Calculated properties

| Crystal | Symmetry | Case | measured | Functional | Remark | Result |
|---|---|---|---|---|---|---|
| Mo2Ru3Co2 | P3m1 | nickel on the cobalt site (site 4 of 4), 25% Ni | - | r²SCAN | - | unit-cell edge length a 2.707 Å; c-axis length 29.79 Å; average distance from the impurity site to the 12 nearest atoms 2.612 Å; relative change in mean atomic volume -0.071 % |
| Cd2HgZnTe4 | R3m | bismuth on the tellurium site (next to 1 Cd and 3 Hg), 1 in 16 | - | r²SCAN | - | unit-cell edge length a 4.541 Å; c-axis length 45.25 Å; average distance from the impurity site to the 4 nearest atoms 2.830 Å; relative change in mean atomic volume 0.200 % |
| CrPO5 | Cc | V substituting for Cr, 1 in 4 | - | HSE06 | - | unit-cell edge length a 7.194 Å; unit-cell parameter b 6.957 Å; c-axis length 7.359 Å; mean dopant–nearest-neighbour distance 1.536 Å; relative change in mean atomic volume 0.448 % |
| RbKSn2Bi2 | P3m1 | - | - | r²SCAN | - | unit-cell edge length a 4.559 Å; c-axis length 13.33 Å |
| Mo2C | P-31m | Ti substituting for Mo, 1 in 18 | - | r²SCAN | - | unit-cell edge length a 5.212 Å; c-axis length 4.758 Å; average distance from the impurity site to the 3 nearest atoms 2.115 Å; relative change in mean atomic volume -0.025 % |
| BeZnGe2As4 | I-4 | In substituting for Ge (site 1 of 2), 10% In | - | r²SCAN | - | unit-cell edge length a 5.551 Å; c-axis length 11.07 Å; average distance from the impurity site to the 4 nearest atoms 2.601 Å; relative change in mean atomic volume 0.981 % |
| KLi2Sb | R3m | tellurium on the antimony site, 1 in 8 | - | PBEsol | - | unit-cell edge length a 4.747 Å; c-axis length 18.49 Å; average distance from the impurity site to the 6 nearest atoms 2.839 Å; relative change in mean atomic volume 1.189 % |
| In2S3 | R-3c | cobalt on the indium site, 1 in 12 | - | r²SCAN | - | unit-cell edge length a 6.530 Å; c-axis length 17.51 Å; average distance from the impurity site to the 6 nearest atoms 2.355 Å; relative change in mean atomic volume -3.338 % |
| ScCo4Au | F-43m | - | - | r²SCAN | - | unit-cell edge length a 6.839 Å |
| GaS | R-3m | germanium on the sulfur site, 1 in 14 | - | r2SCAN+rVV10 | - | unit-cell edge length a 3.639 Å; c-axis length 22.76 Å; average distance from the impurity site to the 3 nearest atoms 2.359 Å; relative change in mean atomic volume 0.640 % |
| Ba4CaAl5Sn | P-6m2 | Zn substituting for Sn, 1 in 4 | - | r²SCAN | - | unit-cell edge length a 5.980 Å; c-axis length 10.92 Å; average distance from the impurity site to the 5 nearest atoms 3.463 Å; relative change in mean atomic volume -0.079 % |
| InGaB2As4 | P1 | - | - | r²SCAN | - | unit-cell edge length a 3.716 Å; unit-cell parameter b 6.451 Å; c-axis length 6.689 Å |
| Mo3RuN4 | P-6m2 | - | - | r²SCAN | - | unit-cell edge length a 2.856 Å; c-axis length 22.55 Å |
| Ge3Si3C4 | C2 | - | - | r²SCAN | - | unit-cell edge length a 4.646 Å; unit-cell parameter b 23.81 Å; c-axis length 3.269 Å |
| Mn2CrGeS6 | R3 | - | - | PBEsol | - | unit-cell edge length a 5.876 Å; c-axis length 15.68 Å |
| Rh4SiP | R-3m | selenium on the phosphorus site, 1 in 4 | - | r²SCAN | - | unit-cell edge length a 3.940 Å; c-axis length 19.23 Å; average distance from the impurity site to the 8 nearest atoms 2.437 Å; relative change in mean atomic volume 1.448 % |
| MnAgIn2Se4 | I-42m | antimony on the selenium site, 1 in 16 | - | r²SCAN | - | unit-cell edge length a 6.206 Å; c-axis length 11.87 Å; average distance from the impurity site to the 4 nearest atoms 2.724 Å; relative change in mean atomic volume 0.541 % |
| Ni4AuZn3 | Pmma | - | - | r²SCAN | - | unit-cell edge length a 8.351 Å; unit-cell parameter b 5.466 Å; c-axis length 4.288 Å |
| L12 NbRu3 | - | tantalum on the niobium site, 1 in 8 | - | r²SCAN | - | unit-cell edge length a 3.872 Å; average distance from the impurity site to the 12 nearest atoms 2.735 Å; relative change in mean atomic volume 0.001 % |
| Ni2Au2In | C2/c | Ag substituting for Au (next to 2 Au, 2 In and 6 Ni), 1 in 12 | - | PBEsol | - | unit-cell edge length a 7.106 Å; unit-cell parameter b 12.50 Å; c-axis length 4.387 Å; average distance from the impurity site to the 10 nearest atoms 2.712 Å; relative change in mean atomic volume -0.011 % |
| FrY2F7 | Cmmm | - | - | PBEsol | - | unit-cell edge length a 6.976 Å; unit-cell parameter b 11.58 Å; c-axis length 4.382 Å |
| TaIr2 | P-1 | - | - | r²SCAN | - | unit-cell edge length a 3.966 Å; unit-cell parameter b 4.810 Å; c-axis length 5.523 Å; crystallographic density Dx 20.33 g/cm³; average nearest-neighbour interatomic distance 2.721 Å; average distance from Ta to its 12 nearest neighbors 2.810 Å |
| Ti2Ta | P21/m | Ag substituting for Ti (site 1 of 8), 1 in 32 | - | r²SCAN | doubtful: the cells may differ in a second way, such as a distortion that only some of them made, so their differences needn't come from the stated change | unit-cell edge length a 8.470 Å; unit-cell parameter b 4.548 Å; c-axis length 11.48 Å; average distance from the impurity site to the 14 nearest atoms 3.069 Å; relative change in mean atomic volume -0.241 % |
| RuC4O4 | Ibam | - | a = 7.06 Å (295 K, powder X-ray diffraction, on the paper's own axes) | r2SCAN+rVV10 | - | unit-cell edge length a 6.769 Å; unit-cell parameter b 13.97 Å; c-axis length 5.726 Å |
| MnRh2Ga4 | P4/mmm | - | - | r²SCAN | - | unit-cell edge length a 4.214 Å; c-axis length 5.894 Å |
| FeIr2Zn | P4/mmm | indium on the zinc site, 1 in 8 | - | PBEsol | - | unit-cell edge length a 2.726 Å; c-axis length 7.168 Å; average distance from the impurity site to the 12 nearest atoms 2.760 Å; relative change in mean atomic volume 1.627 % |
| In3GaTeSe3 | Pmn2_1 | - | - | r2SCAN+D3(BJ) | - | unit-cell edge length a 4.019 Å; unit-cell parameter b 6.982 Å; c-axis length 17.13 Å |
| Sn4S7Te | Pm | - | - | r2SCAN+D3(BJ) | - | unit-cell edge length a 6.423 Å; unit-cell parameter b 3.720 Å; c-axis length 12.21 Å; angle β between the conventional lattice vectors a and c 90.06 ° |
| Sc4GeTe3 | Cmmm | bromine on the tellurium site (site 2 of 2), 1 in 12 | - | r²SCAN | - | unit-cell edge length a 8.264 Å; unit-cell parameter b 11.60 Å; c-axis length 4.062 Å; average distance from the impurity site to the 6 nearest atoms 2.950 Å; relative change in mean atomic volume -0.618 % |
| RuAl2 | I4/mmm | Pd substituting for Al, 10% Pd | - | r²SCAN | - | unit-cell edge length a 3.092 Å; c-axis length 8.686 Å; average distance from the impurity site to the 14 nearest atoms 2.814 Å; relative change in mean atomic volume 0.985 % |
| Bi2OS2 | Cmme | phosphorus on the sulfur site (4-fold site), 1 in 12 | - | rVV10 | - | unit-cell edge length a 5.672 Å; unit-cell parameter b 5.658 Å; c-axis length 14.16 Å; average distance from the impurity site to the 4 nearest atoms 2.869 Å; relative change in mean atomic volume -0.151 % |
| L12 Pd3Sn | Pm-3m | nickel on the palladium site, 8.33% Ni | - | r²SCAN | - | unit-cell edge length a 3.980 Å; average distance from the impurity site to the 12 nearest atoms 2.781 Å; relative change in mean atomic volume -1.564 % |